Simulation summary

formula, space group, case, method, calculated smallest direct gap [eV], energy relative to the unstrained cell [meV/atom], "uniaxial stress, positive in tension [GPa]", expt.
Cs2ZrCl6, P-3m1, +0.5% uniaxial strain along [1-100], HSE, 5.074, 0.046, 0.088, "Cs2ZrCl6 (Fm-3m): optical gap 4.77 eV (nanostructure, UV-visible absorption onset)"